formula & space group & case & theory & remark & result & expt. \\
\hline
tetragonal MoFeBa$_2$Se$_6$ & I4/m & - & AM05 & doubtful & spin polarisation near the Fermi level -66.75 %; largest spin moment on one atom 2.574 μB & - \\
monoclinic Zn$_3$HgS$_2$Se$_2$ & Cm & +1.5% uniaxial strain parallel to [100] & r2SCAN & - & energy relative to the unstrained cell 1.213 meV/atom; uniaxial stress, positive in tension 1.238 GPa & - \\
tetragonal Co$_2$RuSi$_3$ & P4/mmm & - & r2SCAN & doubtful: it includes the strain energy of another functional's geometry & formation energy -0.4 eV/atom & - \\
tetragonal Mo$_2$Ti & I4/mmm & - & EAM (force field) & - & elastic constant C44 103.5 GPa; Poisson's ratio (Hill average) 0.294; longitudinal speed of sound in a polycrystal 6.320 km/s; transverse speed of sound in a polycrystal 3.413 km/s; elastic Debye temperature 449.3 K & - \\
trigonal NiCo$_2$Ir & P3m1 & -0.5% uniaxial strain parallel to [1$\bar{1}$00] & PBE & - & mean transverse strain 0.142 % & - \\
alpha-Sr3P2O8 & R-3m & +1% uniaxial strain along [11-20] & PBE0@PBE & - & computed smallest direct gap 8.364 eV & - \\
cubic Li$_4$Ag$_3$InS$_4$ & P$\bar{4}$3m & - & PBEsol & doubtful: the cell is unstable against strain in DFT & elastic constant C11 75.50 GPa; elastic constant C12 43.81 GPa; elastic constant C44 -7.46 GPa & - \\
orthorhombic Mg$_2$Pb$_2$SeTe$_3$ & Pmmm & - & r2SCAN & - & volume 30 Å³/atom & - \\
monoclinic Pt$_8$GeSi$_7$ & Pm & -1.2% (001) biaxial strain & PBE & - & longest distance from Si to its first shell of neighbours 2.936 Å; strain normal to the (001) plane 1.270 % & - \\
hexagonal Sc$_2$CO & P$\bar{6}$m2 & - & PBE & - & formation energy -1.8 eV/atom & - \\
tetragonal Zn$_4$MgO$_5$ & I$\bar{4}$m2 & - & SCAN & - & mean electron effective mass 0.23 m_e & - \\
tetragonal copper(II) oxide (CuO) & P4$_2$/mmc & +1.5% biaxial strain parallel to (001), zero out-of-plane strain & PET-OMAD-S (machine-learned potential) & - & lowest optical phonon at the zone centre (negative if imaginary) 163.8 cm⁻¹ & - \\
trigonal InScN$_2$ & P3m1 & - & PBEsol & - & static dielectric constant 43 & - \\
indium(III) nitride (InN) & - & - & SevenNet-0 (machine-learned potential) & - & volume 16 Å³/atom & volume = 15.39 Å³/atom (diffraction) \\
tetragonal MnCdTe$_2$ & P4/mmm & - & PBE & not the ground state & volume 27 Å³/atom & - \\
hexagonal CoFe$_6$Mo & P$\bar{6}$m2 & - & MACE-MPA-0 (machine-learned potential) & - & shear modulus (Hill average) 13.83 GPa; Young's modulus (Hill average) 39.26 GPa; elastic constant C11 122.7 GPa; elastic constant C12 121.5 GPa; elastic constant C13 21.08 GPa; elastic constant C33 161.5 GPa & - \\